Crystal  Symmetry  System  experimental value  Theory  V/N [Å³ per atom]
Hf2WPd  Cmmm  -  -  SOGGA  17.6
AuSbO4  C2/c  -  -  PBEsol  16.5
tetragonal HfAlC$_2$  P4/mmm  -1.2% strain applied along the [001] axis  -  MS0  11.2
Au3Cu  Pm-3m  -2% biaxial strain in the (110) plane  unstrained Au3Cu (Pm-3m): volume 15.58 Å³/atom (diffraction)  mBEEF  15.5